ZnBeTe2 (P-4m2) | r2SCAN | volume: 25.5 Å³ per atom
ordered Mg0.2Zn0.8O (Cmc2_1) | HSE06 | volume: 11.9 Å³ per atom
NaLaSi4 (P-3m1) | r2SCAN | volume: 22.4 Å³ per atom
Nb2Cr3Si (P6_3/mmc) | r2SCAN | volume: 13.7 Å³ per atom
aluminum selenide (Cc) | r2SCAN | volume: 25.4 Å³ per atom [lab value: volume = 24.63 Å³/atom (diffraction)]
Zn4Re2Te5O26 (P-3) | HSEsol | volume: 12.4 Å³ per atom
Ti17O32 (Imm2) | r2SCAN | volume: 11.3 Å³ per atom
KAg2SbS4 (I-42m) | r2SCAN+rVV10 | volume: 24.6 Å³ per atom [lab value: volume = 25.01 Å³/atom (diffraction)]
ScMnP (Cmcm) | r2SCAN | volume: 16.4 Å³ per atom
FeZr4Ru3Te4 (P-43m) | r2SCAN+rVV10 | volume: 20.0 Å³ per atom
GaVSiO5 (Pnma) | r2SCAN | volume: 11.5 Å³ per atom
Mg2Pd2Ag (P4/mbm) | r2SCAN | volume: 16.8 Å³ per atom
lanthanum(III) selenide (Pnma) | HSE06 | volume: 28.1 Å³ per atom
ScTaW2C4 (P63mc) | r2SCAN | volume: 10.9 Å³ per atom
ZrCu2As2 (P-3m1) | r2SCAN+rVV10 | volume: 16.9 Å³ per atom
Li2BiAsS4 (P2_1) | r2SCAN+D4 | volume: 21.5 Å³ per atom